Simulation summary

MACE-MPA-0 (machine-learned potential) run on Ni3In2Ag [P6/mmm, #191] finished: incompressibility = 94 GPa
TASK run on Ni3Se5O [R3, #146] finished: N(E) within ~0.4 eV of EF = 0.473 states/eV per atom
DD-r²SCANH run on NaMoTl2F6 [Fm-3m], +2% biaxial strain in the (111) plane, other dimensions held finished: calculated electronic band gap = 4.56 eV
PBEsol run on NiAlAs [F-43m] finished: incompressibility = 128 GPa
MACE-MPA-0 (machine-learned potential) run on Sc2HfO2 [Immm, #71], at the lattice parameters of Sc2HfN2 (remark: without LO-TO splitting) finished: top zone-centre optical mode = 393 cm^-1
PBEsol run on In5GaP5As [P3m1, #156], (11-20) plane strained biaxially by -1% finished: lowest zone-center optical phonon frequency (negative if imaginary) = 31.21 cm^-1
PET-OMat-S (machine-learned potential) run on Zr3CuGa5 [P-62m, #189] finished: elastic stiffness constant C44 = 73.57 GPa, polycrystalline Poisson's ratio ν (Hill average) = 0.281, longitudinal wave velocity of the polycrystalline aggregate = 4.920 km/s, polycrystalline shear wave velocity = 2.716 km/s, elastic-constant Debye temperature TD = 347.8 K
SCAN run on ordered Sr0.5Ca0.5Cd [Amm2, #38], at the lattice parameters of SrCaAg2 finished: calculated electronic band gap = 0.00 eV
vdW-DF3-opt1 run on PdCu2In [P4/mmm, #123] finished: V/N = 14.4 Å3/atom
LDA run on alpha-tungsten diphosphide, +3% strain along [100], no Poisson relaxation finished: N(E) within ~0.2 eV of EF = 0.322 states/eV per atom
MS-PBEl run on SrHg2In2 [I4/mmm, #139], at the lattice parameters of SrHg2Al2 finished: N(E) within ~0.2 eV of EF = 0.326 states/eV per atom
r²SCAN+D3(BJ)-ATM run on TlNbO4 [Pnc2, #30], at the lattice parameters of InNbO4 finished: calculated electronic band gap = 2.82 eV
r2SCAN run on GaBP2 [P3m1, #156], (10-10) plane strained biaxially by +1.6% finished: calculated electronic band gap = 0.38 eV
r²SCAN0 run on B20 RuGe, -2% [001] uniaxial strain (remark: doubtful) finished: calculated direct band gap = 1.367 eV; vs experiment: unstrained RuGe (B20 cubic, P213): band gap 0.15 eV (ceramic, electrical resistivity)
PET-MAD-S 1.6 (machine-learned potential) run on Hg2BeSSe2 [P3m1, #156] (remark: without LO-TO splitting) finished: top zone-centre optical mode = 606 cm^-1
LDA run on SnHg2ZnTe4 [R3m] finished: average electron effective mass = 0.09 m_0